Computed values

Formula & Symmetry & System & Method & Remark & Result & measured \\
\hline
orthorhombic Mg$_{2}$Zn$_{3}$O$_{5}$ (magnesium zinc oxide) & Imm2, No. 44 & under biaxial strain of -1% in the (010) plane & GGA-PBEsol & - & directionally averaged hole effective mass (harmonic mean) 1.199 mₑ; strain energy E$_{s}$ 1.742 meV atom⁻¹; average in-plane stress (tensile positive) -2.176 GPa & - \\
monoclinic B$_{2}$NP & Cm, No. 8 & under biaxial strain of +1.5% in the (001) plane & GGA-PBE & - & directionally averaged hole effective mass (harmonic mean) 0.407 mₑ & - \\
3R-WS2 & R3m & - & MS2 & - & directionally averaged hole effective mass (harmonic mean) 0.619 mₑ & WS2 (single layer, P63/mmc): hole mass = 0.4 m_e (monolayer, film, 110 K, ARPES) \\
rhombohedral CdZn$_{2}$In$_{2}$O$_{6}$ (cadmium zinc indium oxide) & R3m, No. 160 & - & r²SCAN & - & directionally averaged hole effective mass (harmonic mean) 0.803 mₑ & - \\
orthorhombic Hf$_{3}$ZrO$_{8}$ (hafnium zirconium oxide) & Amm2, No. 38 & +1.6% uniaxial deformation along [100] & optB88-vdW & doubtful & directionally averaged hole effective mass (harmonic mean) 1.228 mₑ & - \\
monoclinic SrAg$_{4}$BaO$_{4}$ (strontium silver barium oxide) & C2, No. 5 & - & r2SCAN+rVV10 & - & directionally averaged hole effective mass (harmonic mean) 0.802 mₑ & - \\
ordered In₀.₂₅Ga₀.₂₅Al₀.₅Sb₀.₂₅As₀.₇₅ & Amm2 & - & GGA-PBEsol & - & directionally averaged hole effective mass (harmonic mean) 0.113 mₑ & - \\
orthorhombic As$_{2}$O$_{3}$ & Fdd2, No. 43 & - & GLLB-SC & - & directionally averaged hole effective mass (harmonic mean) 1.417 mₑ & - \\